Simulation summary

[r2SCAN+rVV10] SrAgTeF in P4/nmm: mass density = 6.38 g/cm3, formation energy with respect to competing phases = -25 meV per atom, crystal binding energy relative to isolated atoms = 4.30 eV atom⁻¹
[DFT-r2SCAN] hexagonal Ba5 O10 Ru2 in P6_3/mmc: bulk modulus K = 89 GPa
[derived from the RPA on the volume (on r2SCAN's orbitals)] L12 Ni3Al: RPA mass density = 7.42 g/cm3 [experimental value: density = 7.5 g/cm³]
[DFT-r2SCAN] CrVO4-type InPO4 in Cmcm: V/N = 12.2 A^3/atom [experimental value: volume = 11.75 Å³/atom (diffraction)]